First-principles data

trigonal PtNbHfS₆ in P3m1 (-4.5% biaxial strain in the (0001) plane) was studied in r²SCAN+D3(BJ), where its average volume per atom equals 18.9 Å^3/atom.
trigonal MoTa₂Se₄Te₂ in P3m1 (+4.5% biaxial strain in the (0001) plane) was studied in r²SCAN+rVV10, where its calculated Eg equals 0.00 eV.
RuFeP2 in P21/m was studied in r2SCAN meta-GGA (remark: doubtful: it includes the strain energy of another functional's geometry), where its E_f equals -0.50 eV/atom.
trigonal Hf₂NaN₃ in P-3m1 was studied in BEEF-vdW, where its average volume per atom equals 12.8 Å^3/atom.
Sr2RuFeO6 in C2/m (-1% uniaxial strain along [100]) was studied in HSE06 hybrid DFT (remark: doubtful: two programs disagree under PBEsol), where its highest spin magnetic moment among all atomic sites equals 4.136 μ_B and its total energy per atom referenced to zero strain equals 0.946 meV per atom.
Within r2SCAN meta-GGA, monoclinic MgGeAl₂In₂O₈ in Cm is found to have a directional harmonic mean hole mass ⟨1/mh*⟩⁻¹ of 1.688 m0.
monoclinic Ge₆SSe₂Te₃ in C2/m (at 1.5 GPa) was studied in r2SCAN meta-GGA, where its average volume per atom equals 23.3 Å^3/atom.
Within r2SCAN meta-GGA, MgCdZnS3 in P63mc is found to have an average electron effective mass of 0.20 m0.
Hf3NbAl12 in Im-3m was studied in SevenNet-0 (machine-learned potential), where its bulk modulus equals 109 GPa.
Within rVV10, monoclinic C₁₀H₂I₂O₂S₂ in P2₁/c (at 4.5 GPa) is found to have a softest optical mode frequency at q = 0 (negative if unstable) of 11.05 cm⁻¹.
tetragonal Pt₃Ta in I4/mmm was studied in HSE06 hybrid DFT, where its average volume per atom equals 15.5 Å^3/atom. As measured, Pt3Ta (Pmmn) has a volume of 15.39 Å³/atom (diffraction).
Within HSE06 hybrid DFT, Co2Al2Ge in P-3m1 (remark: doubtful: it includes the strain energy of another functional's geometry) is found to have an E_f of -0.21 eV/atom.